DFT results

AlGa3P3As (Pmm2), (010) surface, film thickness 9.7 Å / DFT-HSE06 / surface energy 0.84 J/m2
TaNb2Mo3 (Pmma), neutral Ta-on-Mo antisite (site 2 of 3), 24-atom cell / DFT-PBEsol / density of states within about 0.4 eV of the Fermi level 0.767 states/eV per atom
SnBiSe3 (tin bismuth selenide) (P21/m), (010) surface, film thickness 8.1 Å / WC (remark: doubtful: it includes the strain energy of another functional's geometry) / surface energy 0.42 J/m2
Ca2LaTaO6 (calcium lanthanum tantalum oxide) (Pc), Lu substitutional on Ca (4-fold site), 1/8 substitution / DFT-r2SCAN / lattice constant a 5.653 Å / lattice constant b 5.892 Å / lattice constant c 9.897 Å / mean distance from the doped site to its 4 nearest neighbours 2.265 Å / change in volume per atom -0.569 %
In2BPAs2 (Imm2), (010) surface, 7.8 Å film / SevenNet-0 (machine-learned potential) / surface energy 0.26 J/m2
ZrAuGa (F-43m), (110) surface, 4.4 Å film / HISS+SOC / ionization energy 4.14 eV
BaSnNb2O8 (barium tin niobium oxide) (C2/m) / HSE03 / calculated smallest direct gap 5.844 eV
CsInBr3 (cesium indium bromide) (I4/mmm), Cd substitutional on In (site 1 of 2), 1/6 substitution / DFT-HSE06 / calculated widest gap near the Fermi level 0.380 eV / calculated gap between filled and empty levels 0.000 eV
intermetallic MgZrIrIn (F-43m), (110) surface, film thickness 4.6 Å / DFT (LDA) (remark: doubtful: it includes the strain energy of another functional's geometry) / surface energy 1.74 J/m2
Ti4AuZn (P4/mmm) / DFT-HSE06 / density of states within about 0.4 eV of the Fermi level 0.472 states/eV per atom
TlMgKSiTe4 (I222), Ag substitutional on Mg, 1/4 substitution / DFT-HSE06 / substitution energy 2.39 eV
Mg9In2Al (P4/mmm), Ca substituting for Mg (site 1 of 4), 1 in 36 / DFT-PBEsol / density of states within about 0.4 eV of the Fermi level 0.418 states/eV per atom
CdZnSi2As4 (C2) / MS1 (remark: doubtful: it includes the strain energy of another functional's geometry) / energy of mixing from ZnSiAs2 and CdSiAs2 in the I-42d structure 10.83 meV/atom
intermetallic Ti3GaAl2 (C2/m), (100) surface, film thickness 4.2 Å / DFT-r2SCAN / surface energy 2.30 J/m2
intermetallic VMoIr6 (P-6m2), neutral vanadium on the Ir site (site 2 of 2), vs. pure elements, 24 atoms/cell / DFT-r2SCAN / defect formation energy -0.06 eV
Ga2CoIr2HfTi2 (P-4m2) / OFR2 / density of states within about 0.4 eV of the Fermi level 0.725 states/eV per atom
intermetallic Ta2Mo (P-3m1), neutral C in an interstitial position, 36-atom supercell / DFT-r2SCAN / density of states within about 0.4 eV of the Fermi level 0.834 states/eV per atom
YScTa2O8 (yttrium scandium tantalum oxide) (P2) / DFT-r2SCAN (remark: doubtful) / hole mass (harmonic mean over directions) 2.807 m_e
intermetallic Mg2Ga5 (I4/mmm), neutral missing Ga atom (9-fold site), in the gallium-rich limit, using a cell of 28 atoms / DFT-PBEsol / defect formation energy 1.02 eV
intermetallic Ca2PdIn (P4/mmm) / DFT-HSE06 / density of states within about 0.4 eV of the Fermi level 0.429 states/eV per atom
PbCs2Cl2At2 (I4/mmm), (100) surface, film thickness 11.3 Å / HSEsol / electron affinity 2.53 eV
ordered InTe0.5Se0.5 (Cm), 2D form, number of layers: 1 / HISS / calculated smallest direct gap 2.745 eV / hole mass (harmonic mean over directions) 0.655 m_e
PtAl4Si (platinum aluminum silicide) (P4/mmm), neutral Pt on the Al site, vs. pure elements, 24 atoms/cell / DFT-HSE06 (remark: doubtful: it includes the strain energy of another functional's geometry) / defect formation energy -0.65 eV
Al4Ba4P4ON (Cmmm) / DFT-PBEsol / energy of formation -1.06 eV/atom
chalcopyrite CuInS2 (I-42d), P substituting for In, 1 in 8 / DFT-HSE06 / calculated widest gap near the Fermi level 1.098 eV / calculated gap between filled and empty levels 1.098 eV; vs experimental value: undoped CuInS2 (chalcopyrite, I-42d): band gap 1.55 eV (single crystal, optical absorption)
B2CS (I-42d), (110) surface, film thickness 8.8 Å / DFT (LDA) (remark: doubtful: it includes the strain energy of another functional's geometry) / surface energy 1.99 J/m2
YPt3As (yttrium platinum arsenide) (I4mm), (100) surface, film thickness 10.0 Å / HISS / calculated band gap 0.00 eV
CaMg11Pd (C2/m) / SOGGA / energy of formation -0.12 eV/atom
TlHgCl3 (thallium mercury chloride) (Pnma), (001) surface, film thickness 13.9 Å / MS1 / electron affinity 3.37 eV
BeSrAsH (P4/nmm), neutral H self-interstitial, vs. pure elements, 32 atoms/cell / DFT-PBEsol / defect formation energy 1.34 eV
Ba3Ga2 (P4/mbm), neutral Ga vacancy, 40-atom cell, Ba-rich / PET-OMat-S (machine-learned potential) / defect formation energy 0.17 eV
BaSrCdPBi (Cmc21) / DFT-r2SCAN / energy of formation -1.02 eV/atom